First-principles data

AlB3N4 (space group P3m1) (under biaxial strain of -2% in the (11-20) plane) was studied in r2SCAN+D4, where its hole effective mass (harmonic mean over directions) equals 0.975 mₑ.
Within PET-OMat-S (machine-learned potential), Cd2GaTaAs4 (space group Pmm2) is found to have a Hill shear modulus of 13.81 GPa, a Young's modulus (Voigt–Reuss–Hill average) of 38.06 GPa, a polycrystalline Poisson's ratio ν (Hill average) of 0.378, a polycrystalline P-wave velocity of 3.432 km/s, a speed of sound (shear waves, polycrystal) of 1.522 km/s and a Debye characteristic temperature from elastic data of 170.5 K.
Within DFT-PBEsol, Ta2W2MoC5 (space group C2) (8 GPa) is found to have a volume per atom of 10.4 Å³ per atom.
γ-indium sulfide was studied in PBE0, where its calculated Eg^dir equals 2.621 eV. As measured, In2S3 (β, I41/amd) has a smallest direct gap of 2.03 eV (300 K, optical).
Li2TaNbO6 (space group C2) (-0.75% biaxial strain in the (001) plane) was studied in DFT-PBE, where its a-axis lattice constant equals 5.060 Å, its length of lattice vector b equals 9.650 Å, its cell length c equals 5.138 Å, its mass density equals 5.179 g/cc, its average distance from each atom to its closest neighbor equals 1.986 Å and its min. Ta–1NN distance equals 1.967 Å.
NaCl-type sodium bromide (under biaxial strain of -3.6% in the (001) plane) was studied in HSE06@PBE, where its calculated band gap Eg equals 5.48 eV. Measurements on unstrained NaBr (rock-salt, Fm-3m) find a band gap of 7.5 eV (approximate).
orthorhombic PtSi (space group Pnma) (-1% biaxial strain in the (001) plane) was studied in DFT-PBEsol, where its volume per atom equals 14.7 Å³ per atom. Measurements on unstrained PtSi (Pnma) find a volume of 14.95 Å³/atom (diffraction).
Cd5HgSe5Te (space group P3m1) was studied in WC (remark: doubtful: it includes the strain energy of another functional's geometry), where its formation energy equals -0.46 eV per atom.
Within DFT-PBEsol, hafnium(IV) nitride (space group I-43d) is found to have a mass density of 9.285 g/cc, an average distance from each atom to its closest neighbor of 2.042 Å, an a-axis lattice constant of 7.507 Å and an average Hf-site bond length (4 nearest neighbors) of 2.042 Å. In experiments on Hf3N4 (cubic (c-Hf3N4), I-43d), the density is 13.06 g/cm³.
Within DFT-r2SCAN, Li2NbSe2 (space group P-4m2) is found to have a formation energy of -0.72 eV per atom.
alpha-gallium arsenate was studied in DFT-PBEsol, where its calculated band gap Eg equals 2.89 eV.
Within DFT-PBEsol, AuIn8Sb (space group C222) (constrained to the AuSn8Sb lattice) is found to have an electronic density of states near the Fermi level (within about 0.2 eV) of 0.475 states/eV per atom.
Within MACE-MPA-0 (machine-learned potential), In4Al4As7Sb (space group Pm) is found to have a bulk modulus of 60 GPa.
La3Si2 (space group P4/mbm) (at 1 GPa) was studied in RPBE, where its electronic density of states near the Fermi level (within about 0.2 eV) equals 1.135 states/eV per atom.
Within DFT-PBE, KFeTe2 (space group C2/c) is found to have a maximum atom-resolved spin moment of 2.663 μ_B.
Within DFT (LDA), Li3As (space group P6/mmm) is found to have a volume per atom of 20.7 Å³ per atom. When Li3As (P63/mmc) is measured, the volume is 16.27 Å³/atom (diffraction).
Within SevenNet-l3i5+D3(BJ) (machine-learned potential), K2TaNbO6 (space group P4mm) is found to have a volume per atom of 13.1 Å³ per atom.
Within DFT (LDA), tungsten disulfide (space group P6_3/mmc) (under biaxial strain of -1.2% in the (0001) plane) is found to have a lowest q = 0 optical phonon frequency ν_opt (minus sign if imaginary) of 31.20 1/cm.
zinc tin nitride (space group P3m1) was studied in DFT-PBE, where its volume per atom equals 14.0 Å³ per atom.
Within PET-MAD-S 1.6 (machine-learned potential), AgAuCuIn (space group P3m1) is found to have a bulk modulus of 95 GPa.
NaAg3I4 (space group P-43m) was studied in DFT-r2SCAN, where its conduction-band effective mass equals 0.24 mₑ.
Within DFT (LDA), TiNiAl (space group Amm2) (+3% [010] uniaxial strain) is found to have a total magnetic moment per atom of 0.11 μB per atom.
PdAuAl4 (space group R-3m) (10 GPa) was studied in MACE-MPA-0 (machine-learned potential), where its volume per atom equals 16.7 Å³ per atom.
In2Al4NSb5 (space group P3m1) (1.5 GPa) was studied in DFT-PBEsol, where its electronic density of states near the Fermi level (within about 0.4 eV) equals 0.157 states/eV per atom.